Q: What does the Boltzmann equation for a metal (on r²SCAN's electron-phonon coupling, with PBEsol's spin-orbit correction) give for ThY$_3$N$_4$ (Cmmm, #65)?
A: The mean free path of electrons at 300 K in r2SCAN, with any correction for spin-orbit coupling is 11.9 nm, the phonon-limited resistivity at 300 K in r2SCAN, with any correction for spin-orbit coupling is 17.64 μΩ cm, the resistivity at 300 K of a square wire 8 nm wide in r2SCAN, with any correction for spin-orbit coupling is 38.3 μΩ cm, the Drude lifetime of the electrons at 300 K is 14.0 fs, the ratio of the highest to the lowest resistivity by direction in r2SCAN, with any correction for spin-orbit coupling is 1.06 and the phonon-limited resistivity at 300 K along the best direction in r2SCAN, with any correction for spin-orbit coupling is 17.05 μΩ cm.

Q: What does r2SCAN give for K2Mg2Cd15 (R-3m)?
A: The resistivity at 300 K of a square wire 8 nm wide in r2SCAN, with any correction for spin-orbit coupling is 52.4 μΩ cm, the Drude lifetime of the electrons at 300 K in r2SCAN, with any correction for spin-orbit coupling is 6.6 fs, the phonon-limited resistivity at 77 K by Ziman's formula in r2SCAN, with any correction for spin-orbit coupling is 7.83 μΩ cm, the plasma energy in r2SCAN, with any correction for spin-orbit coupling is 4.60 eV, the rise of the phonon-limited resistivity with temperature at 300 K in r2SCAN, with any correction for spin-orbit coupling is 0.341 % per K and the ratio of the highest to the lowest resistivity by direction in r2SCAN, with any correction for spin-orbit coupling is 1.13.

Q: What does r²SCAN+rVV10 give for α-potassium nitrate?
A: The net magnetic moment is 0.00 μB per atom.

Q: What does r²SCAN+rVV10 give for SnGd$_2$Se$_5$ (Pbam, #55)?
A: The density is 7.13 g/cm³, the energy above competing phases is 9 meV/atom and the cohesive energy is 4.71 eV/atom.

Task: estimate the HSE06 result for zinc blende Ge$_{0.5}$Si$_{0.5}$ (F$\bar{4}$3m, #216).
Answer: calculated least direct gap 2.62 eV

Task: estimate the r2SCAN result for the (100) surface of In2Ga4O9 (C2/m).
Answer: ionization potential 6.96 eV

Q: What does r²SCAN+U give for Cr2SnSeO8 (Cmmm) (remark: without scattering by spins)?
A: The lattice thermal conductivity along a at 300 K by the Boltzmann equation in r2SCAN+U is 27.78 W/(m K), the lattice thermal conductivity along b at 300 K by the Boltzmann equation in r2SCAN+U is 18.38 W/(m K), the lattice thermal conductivity along c at 300 K by the Boltzmann equation in r2SCAN+U is 37.15 W/(m K), the lattice thermal conductivity in its best direction at 300 K by the Boltzmann equation in r2SCAN+U is 37.15 W/(m K) and the mean lattice thermal conductivity with one isotope of each element at 300 K by the Boltzmann equation in r2SCAN+U is 28.66 W/(m K).

Task: estimate the r2SCAN result for chalcopyrite magnesium silicon phosphide.
Answer: lattice thermal conductivity along a at 300 K by the Boltzmann equation in r2SCAN 26.69 W/(m K), lattice thermal conductivity along b at 300 K by the Boltzmann equation in r2SCAN 26.69 W/(m K), lattice thermal conductivity along c at 300 K by the Boltzmann equation in r2SCAN 26.11 W/(m K), free path beyond which half of the heat is carried at 300 K by the Boltzmann equation in r2SCAN 203.1 nm, mean lattice thermal conductivity with one isotope of each element at 300 K by the Boltzmann equation in r2SCAN 27.11 W/(m K) and share of the heat-carrying phonons' scattering that is by four-phonon collisions at 300 K by the Boltzmann equation in r2SCAN 6.2 %

Q: What does r²SCAN+rVV10 give for Dy2ZrS5 (Pnma)?
A: The volume is 20.0 Å³ per atom.

Q: What does r²SCAN+rVV10 give for Cu$_2$C$_6$N$_5$H$_4$Br (Cc, #9)?
A: The bulk modulus is 35 GPa.

Q: What does r²SCAN+rVV10 give for Cu$_2$BaKTe$_4$(100) surface (I4mm, #107)?
A: The work function is 4.15 eV.

Q: What does r²SCANh, of the electrons alone, at long wavelengths give for monoclinic Cu2SiS3 (Cc)?
A: The birefringence is 0.049 and the refractive index is 2.639.

Q: What does r²SCANh give for SnHgAg$_2$Se$_2$S$_2$ (C2, #5)?
A: The calculated least direct gap is 0.67 eV, the density is 5.99 g/cm³ and the energy above competing phases is 4 meV/atom.

Measurements on Ta2Se (P4/nmm) find a volume of 18.67 Å³/atom (diffraction).
Q: What does r²SCAN+rVV10 give for Ta$_2$Se (P6$_3$/mmc, #194)?
A: The volume is 18.2 Å³ per atom.

Task: estimate the r2SCAN result for Al$_3$Mo (Immm, #71).
Answer: density 4.91 g/cm³, energy above competing phases 44 meV/atom, cohesive energy 4.41 eV/atom and states at Fermi level 0.33 per eV per atom

Task: estimate the rev-vdW-DF2 result for titanium tritelluride (P2$_1$/m, #11).
Answer: calculated band gap 0.00 eV

Q: What does AMSET (on r²SCAN's bands) give for InGeSe (R$\bar{3}$m, #166)?
A: The mobility of electrons in the photodiode is 2622.7 cm²/(V s) and the mobility of holes in the photodiode is 343.1 cm²/(V s).

Q: What does isotropic Eliashberg theory in PBEsol give for AsTe (Fm$\bar{3}$m, #225)?
A: The superconducting temperature by isotropic Eliashberg theory is 6.3 K.

Task: estimate the HSE06 result for barium nickel tungstate (Fm$\bar{3}$m, #225) (remark: without scattering by spins).
Answer: lattice thermal conductivity along a at 300 K by the Boltzmann equation in HSE06 5.62 W/(m K), lattice thermal conductivity along b at 300 K by the Boltzmann equation in HSE06 5.62 W/(m K), lattice thermal conductivity along c at 300 K by the Boltzmann equation in HSE06 5.62 W/(m K), mean lattice thermal conductivity with one isotope of each element at 300 K by the Boltzmann equation in HSE06 5.66 W/(m K) and lattice thermal conductivity in its best direction at 300 K by the Boltzmann equation in HSE06 5.62 W/(m K)

Q: What does r2SCAN give for In$_8$AuCa$_2$ (P4/mmm, #123)?
A: The net magnetic moment is 0.00 μB per atom.

Q: What does DD-r²SCANH with spin-orbit coupling give for Ga$_2$MgGeN$_4$ (I$\bar{4}$2m, #121)?
A: The calculated band gap is 4.01 eV.

Task: estimate the derived from AMSET without the carriers' screening of phonons (r²SCAN's bands fitted to HSE06's, with spin-orbit coupling), and from the phonons' Boltzmann equation (r²SCAN+rVV10) result for Sc$_3$BiS$_6$ (P2$_1$/m, #11).
Answer: peak figure of merit with electrons at 900 K for the lattice scaled from 300 K 0.107

Q: What does HSE06 give for In$_2$Ca$_2$Se$_5$ (P$\bar{3}$m1, #164)?
A: The calculated band gap is 1.02 eV.

Q: What does HSE06 give for KTa3O8 (P21/c)?
A: The calculated band gap is 5.01 eV.

Task: estimate the r²SCAN, for the best-conducting or the mean polarisation result for TaTe$_5$ (Cmcm, #63) (remark: above a zero of ε1 at 1.51 eV that is too damped to count).
Answer: energy of the lowest plasmon for the best-conducting or the mean polarisation 17.82 eV

Task: estimate the r2SCAN result for GaZn$_3$Li(001) surface (Cmcm, #63).
Answer: surface energy 0.68 J/m²

Task: estimate the r2SCAN result for Ag$_2$Mg$_4$La(201) surface (P4$_2$/mnm, #136).
Answer: surface energy 0.94 J/m²

Task: estimate the PBEsol result for the (061) surface of Ca3Au2Bi2 (Cmmm).
Answer: surface energy 0.66 J/m²

Task: estimate the B3LYP result for Ba2HfO4 (I4/mmm).
Answer: electronic permittivity 3.82, lowest optical vibration at Γ 81 cm⁻¹ and highest vibration at Γ, with the longitudinal shift 622 cm⁻¹

Task: estimate the r²SCANh result for Al$_3$ErSrSiO$_3$N$_4$ (P6$_3$mc, #186) (remark: 4f moments left out).
Answer: net magnetic moment 0.00 μB per atom

Q: What does Boltzmann equation in the hybrid HSE06 give for cavoite (V$_3$CaO$_7$) (remark: without scattering by spins)?
A: The ratio of the best direction's lattice thermal conductivity to the worst's at 300 K by the Boltzmann equation in HSE06 is 3.10, the lattice thermal conductivity in its worst direction at 300 K by the Boltzmann equation in HSE06 is 2.13 W/(m K), the mean lattice thermal conductivity at 300 K by the Boltzmann equation in HSE06 is 4.97 W/(m K) and the mean lattice thermal conductivity in HSE06 at 300 K in grains of 50 nm is 3.2 W/(m K).

Task: estimate the r²SCAN+rVV10 result for SrBi2O4 (C2/m).
Answer: volume 17.8 Å³ per atom